Calculations on CaHf$_{2}$TiRu$_{4}$ (R$\bar{3}$m, No. 166) with r2SCAN meta-GGA yield a volume of 17 Å³/atom.
Calculations on (NH$_{4}$)$_{2}$Cd(NH$_{3}$)$_{2}$(C$_{2}$O$_{4}$)Cl$_{2}$ (P$\bar{1}$, No. 2) with r²SCAN+rVV10 yield a volume of 9 Å³/atom.
With r2SCAN meta-GGA, we obtain for LuThSi$_{2}$ (C2/c, No. 15) a volume of 22 Å³/atom.
With r²SCAN+rVV10, we obtain for ZrCu$_{2}$As$_{2}$ (P$\bar{3}$m1, No. 164) a volume of 17 Å³/atom.
Calculations on Ag$_{2}$CdSnTe$_{2}$Se$_{2}$ (Fmm2, No. 42) with r²SCAN+rVV10 yield a volume of 30 Å³/atom.
With r²SCAN+rVV10, we obtain for LuNb$_{4}$Se$_{8}$ (P6$_{3}$/mmc, No. 194) a volume of 22 Å³/atom.
Calculations on NiGe (P2$_{1}$3, No. 198) with r2SCAN meta-GGA yield a volume of 13 Å³/atom. Measurements on NiGe (Pnma) find a volume of 13.40 Å³/atom (diffraction).
Calculations on TbIrSi (Pnma, No. 62) with r2SCAN meta-GGA yield a volume of 18 Å³/atom. Experiment gives it a volume of 17.88 Å³/atom (diffraction).
With r²SCAN+rVV10, we obtain for Ti2VO6 (C2/m) a volume of 11 Å³/atom.
Calculations on GaTh$_{2}$GeTe$_{2}$ (Immm, No. 71) with r2SCAN meta-GGA yield a volume of 28 Å³/atom.
Calculations on Sr$_{3}$NiCu$_{2}$ (Pnma, No. 62) with r2SCAN meta-GGA yield a volume of 27 Å³/atom.
Calculations on Nb$_{2}$WMoO$_{11}$ (P2$_{1}$/m, No. 11) with r²SCAN+rVV10 yield a volume of 13 Å³/atom.
With r²SCAN+U, we obtain for KNaBaCu$_{4}$O$_{8}$ (Pmmn, No. 59) a volume of 15 Å³/atom.
With r2SCAN meta-GGA, we obtain for Hf4TiN5 (R-3m) a volume of 11 Å³/atom.
Calculations on Ti$_{4}$SnGe$_{6}$TcF$_{32}$ (Cm, No. 8) with r²SCAN+rVV10 yield a volume of 15 Å³/atom.
With r²SCAN+rVV10, we obtain for Rb4Sc3O6 (P-3m1) a volume of 17 Å³/atom.
Calculations on LiZn$_{7}$V$_{7}$O$_{24}$(SO$_{4}$) (P1, No. 1) with r²SCANh yield a volume of 13 Å³/atom.
Calculations on NaTh$_{2}$S$_{3}$ (P$\bar{3}$m1, No. 164) with r2SCAN meta-GGA yield a volume of 24 Å³/atom.
Calculations on Ca3Mg2Te5 (P63/mmc) with r²SCAN+rVV10 yield a volume of 30 Å³/atom.
With r2SCAN meta-GGA, we obtain for CsLa2Ir6Al2As4 (I4/mmm) a volume of 21 Å³/atom.
With DFT (PBEsol), we obtain for ScZr$_{2}$C$_{3}$ (C2/m, No. 12) a volume of 13 Å³/atom.
Calculations on CaNiSi (Pnma, No. 62) with DFT (PBEsol) yield a volume of 17 Å³/atom.
Calculations on Y$_{3}$InAs$_{2}$Te$_{2}$ (P6$_{3}$/mmc, No. 194) with r2SCAN meta-GGA yield a volume of 29 Å³/atom.
With r2SCAN meta-GGA, we obtain for BeWN$_{2}$ (P6$_{3}$mc, No. 186) a volume of 9 Å³/atom.
With r2SCAN meta-GGA, we obtain for AgScS$_{2}$ (P3m1, No. 156) a volume of 21 Å³/atom.
Calculations on HfTa2C3 (Immm) with r2SCAN meta-GGA yield a volume of 12 Å³/atom.
Calculations on GdSc22CrTe12Se24 (Pm) with r²SCAN+rVV10 yield a volume of 27 Å³/atom.
Calculations on Al$_{3}$VO$_{6}$ (C2, No. 5) with r²SCAN+U yield a volume of 10 Å³/atom.
With r²SCAN+U, we obtain for KFeGe$_{2}$SiO$_{8}$ (P$\bar{1}$, No. 2) a volume of 16 Å³/atom.
With r2SCAN meta-GGA, we obtain for Zr$_{4}$Pb$_{3}$C$_{3}$ (R$\bar{3}$m, No. 166) a volume of 19 Å³/atom.
Calculations on Ba3Si4S (I4/mcm) with r2SCAN meta-GGA yield a volume of 30 Å³/atom.
With r2SCAN meta-GGA, we obtain for MgZnSnO$_{4}$ (I$\bar{4}$2d, No. 122) a volume of 11 Å³/atom.